Calculated properties

formula & symmetry & theory & volume per atom [Å^3/atom] & experiment \\
\hline
Ru2SbTi & No. 139 & PBE & 16 & - \\
CuGeMn & No. 216 & r²SCAN & 16 & - \\
FeO3V & No. 161 & r2SCAN+rVV10 & 10 & - \\
F6PaRb2 & No. 162 & r²SCAN & 22 & - \\
CuF5Ni & No. 5 & r2SCAN+U & 11 & - \\
CaF5Fe & No. 15 & r²SCAN & 14 & CaF5Fe (P21/c): volume = 14.11 Å³/atom (diffraction) \\
Zr3Be5Zn & P-6m2 & r²SCAN & 14 & - \\
Sr2NiTaO6 & I4/m & r2SCAN+U & 12 & - \\
Ba3BeS4 & No. 217 & HSE06 & 26 & - \\
LuPb3 & Pmmn & r²SCAN & 28 & - \\
B2ReSm & No. 62 & r²SCAN & 13 & - \\
C6FeMn2N6 & No. 162 & r²SCAN & 13 & - \\